Task: estimate the r²SCAN result for the (100) surface of Zn15SnS16 [I-43m] (remark: perhaps lowered by a distortion).
Answer: surface energy 0.87 J/m²

Task: estimate the r²SCAN result for Fe7Rh6 [R-3].
Answer: density 9.71 g/cm³, energy above competing phases -1 meV/atom, cohesive energy 5.24 eV/atom and states at Fermi level 0.68 per eV per atom

Task: estimate the r²SCAN result for ε-bismuth oxide.
Answer: volume 18.2 Å³ per atom
As measured, it has a volume of 17.62 Å³/atom (293 K, diffraction).

Task: estimate the r²SCAN result for Zr3Sb [P4/mmm] (without spin polarization).
Answer: formation energy -0.52 eV per atom

Q: What does HSE06 give for antimony trifluoride (SbF3) [Ama2]?
A: The calculated band gap is 5.87 eV.
When it is measured, the optical gap is 4.3 eV (UV-vis-NIR absorption edge).

Q: What does r²SCAN give for Ni2VPb [Pmm2]?
A: The magnetic moment is 0.00 μB per atom.

Task: estimate the r²SCAN result for CaTi3VSiN3 [Cmcm].
Answer: volume 13.3 Å³ per atom

Q: What does r2SCAN+rVV10 give for Ba4MgZnTe2O12 [R-3m]?
A: The magnetic moment is 0.00 μB per atom.

Task: estimate the r²SCAN result for Hf2Zr6C7 [P4_332].
Answer: bulk modulus 204 GPa

Task: estimate the r²SCAN result for HfZrCu2Sn8Sb4 [I4/mmm].
Answer: formation energy 0.00 eV per atom

Q: What does vdW-DF-cx give for TaSeCl [P31m]?
A: The magnetic moment is 0.00 μB per atom.

Task: estimate the r2SCAN+rVV10 result for tin telluride (SnTe) [I4/m].
Answer: volume 34.7 Å³ per atom
As measured, SnTe (Fm-3m) has a volume of 31.11 Å³/atom (diffraction).

Q: What does r2SCAN+rVV10 give for Cs6SnO [R3m]?
A: The density is 3.59 g/cm³, the energy above competing phases is 50 meV/atom, the cohesive energy is 1.90 eV/atom and the states at Fermi level is 0.61 per eV per atom.

Q: What does HSE06 give for Ag2HgSiO4 [I-4]?
A: The calculated band gap is 0.95 eV.

Task: estimate the PBEsol result for YTh2C6 [C2/c].
Answer: bulk modulus 121 GPa

Q: What does the study of a defect (r2SCAN, against HSE06's band edges, with one trapped carrier's self-interaction removed) give for a N_{S} center in MgCdZn2S4 [P-4m2]?
A: The defect's formation energy in mid-gap, under the growth that favours it is 2.16 eV.

Q: What does HSE06 give for NiMnF8 [P2/c]?
A: The calculated band gap is 3.03 eV.

Q: What does r2SCANh give for Cu2ZnSiTe2S2 [C2]?
A: The magnetic moment is 0.00 μB per atom.

Task: estimate the r2SCAN+rVV10 result for the (013) surface plane of H2SiCO [I2_12_12_1] (remark: may be polar).
Answer: surface energy 1.82 J/m²

Q: What does r²SCAN give for ScPtAl [Imma]?
A: The density is 8.74 g/cm³, the energy above competing phases is 107 meV/atom, the cohesive energy is 5.56 eV/atom and the states at Fermi level is 0.56 per eV per atom.

Task: estimate the HSE06 result for Gd4Bi2O9 [I4/m].
Answer: calculated least direct gap 3.66 eV

Task: estimate the r2SCAN+U result for Sr16Co7PdMo8O48 [P-1].
Answer: magnetic moment 0.04 μB per atom

Q: What does r²SCAN give for the (100) surface of Zn8FeGa3O9N3 [P1]?
A: The surface energy is 1.19 J/m².

Q: What does r²SCAN give for Ca2Sm3Pt3 [P63/mcm] (remark: 4f moments left out)?
A: The magnetic moment is 0.00 μB per atom.

Task: estimate the r2SCAN+U result for NiIn3V4O16 [C2/m].
Answer: density 4.63 g/cm³ and energy above competing phases 37 meV/atom

Task: estimate the HSE06 result for YZnAsS [P3m1].
Answer: formation energy -1.37 eV per atom

Q: What does r²SCAN give for HfZrC [R3m]?
A: The bulk modulus is 131 GPa.

Task: estimate the r²SCAN result for WCoB [Pnma].
Answer: volume 10.1 Å³ per atom
Experimentally, it has a volume of 10.20 Å³/atom (diffraction).

Q: What does r2SCAN+rVV10 give for K2Ca7 [P-3m1]?
A: The calculated band gap is 0.00 eV.

Q: What does r²SCAN give for LiMg2Al2NbSi2O12 [P2_1]?
A: The calculated band gap is 4.06 eV.

Q: What does r2SCAN+rVV10 give for RbGa3Te4 [Pbam]?
A: The shear modulus is 11 GPa and the Young's modulus is 29 GPa.

Q: What does r²SCAN give for Zn2InO2(BO3) [Pbam]?
A: The volume is 10.6 Å³ per atom.